TASK gives an isolated sheet of Hf2S2Se4Zr an electron affinity of 4.7 eV.

HSE06 hybrid DFT gives an isolated sheet of F8Ge2Zr (C2/m, #12) (2 ML) an electron affinity of 1.9 eV.

rev-vdW-DF2 predicts that the (001) surface of AuAlS2 (gold aluminum sulfide) (C2/c, #15) (5.8 Å thick film) has an electron affinity of 4.1 eV.

HSE06 hybrid DFT predicts that the (11-20) surface of Sc2Te3 (R-3) (3.5 Å film) has an electron affinity of 3.9 eV.

HISS gives the (101) surface of Cu2ZrF8 (copper zirconium fluoride) (I422, #97) (9.4 Å thick film) an electron affinity of 5.3 eV.

r²SCAN+SOC gives the (010) surface of Ba2InPbP (barium indium lead phosphide) (P21/m, #11) (4.7 Å thick film) an electron affinity of 1.9 eV.

HSE06 hybrid DFT predicts that the (001) surface of ScIrO4 (scandium iridium oxide) (P21/c, #14) (10.5 Å thick film) (remark: doubtful) has an electron affinity of 5.9 eV.

HSE12 predicts that a (110) surface slab of InMnI3 (indium manganese iodide) (~8 Å thick, indexed on the ordered crystal's axes, outermost I replaced by Br) has an electron affinity of 3.1 eV.

r²SCAN+D3(BJ) gives a sheet of BaBi2O4 (R-3m) (1 layer) an electron affinity of 1.5 eV.

WC predicts that the (001) surface of cobalt phosphoselenide (CoPSe) (Pbca, #61) (16.6 Å thick film) has an electron affinity of 4.5 eV.

HISS gives the (110) surface of MgCd4O5 (magnesium cadmium oxide) (I4/mmm, #139) (4.6 Å thick film) (remark: doubtful: this k-mesh is coarse for a metal) an electron affinity of 3.5 eV.

r²SCAN+D3(BJ) gives an isolated sheet of ε-indium(II) selenide (2 ML) an electron affinity of 4.4 eV. In experiments on InSe (layered, R3m), the electron affinity is 4.45 eV (few layers).

PBEsol+U predicts that the (001) surface of magnesium metavanadate (MgV2O6) (C2/c, #15) (5.4 Å thick film) has an electron affinity of 4.3 eV.

LAK gives the (10-10) surface of Cl2INa (P63/mmc, #194) (11.4 Å thick film) an electron affinity of 4.4 eV.

TM gives the (11-20) surface of Mg2Cd3STe4 (R3m) (8.9 Å film) an electron affinity of 3.6 eV.

DFT (PBEsol) gives the (100) surface of orthorhombic zinc tin nitride (Pna21, #33) (8.8 Å thick film) an electron affinity of 4.9 eV.

DFT (PBEsol) predicts that the (101) surface of AgAlSe2 (P42/m) (12.9 Å film) has an electron affinity of 3.6 eV.

r2SCAN meta-GGA gives a sheet of MgPSe3 an electron affinity of 3.8 eV.

r²SCAN+rVV10 gives an isolated sheet of W3Mo2S10 (tungsten molybdenum sulfide) an electron affinity of 4.2 eV.

r2SCAN meta-GGA predicts that a (100) surface slab of BaZrN2 (barium zirconium nitride) (approximately 10 Å thick, with Pb on the outermost Ba sites) has an electron affinity of 2.5 eV.

rev-vdW-DF2 predicts that an isolated sheet of α-anhydrous magnesium chloride (2 ML) has an electron affinity of 2.6 eV.

r2SCAN meta-GGA gives the (010) surface of Ba2S3SeTi (Immm, #71) (7.3 Å thick film) an electron affinity of 4.2 eV.

DFT (PBEsol) gives the (100) surface of AlAsInP (Pmm2, #25) (10.2 Å thick film) an electron affinity of 4.4 eV.

MS1 gives the (001) surface of lutetium orthotantalate (LuTaO4) (C2/m, #12) (13.4 Å thick film) an electron affinity of 3.8 eV.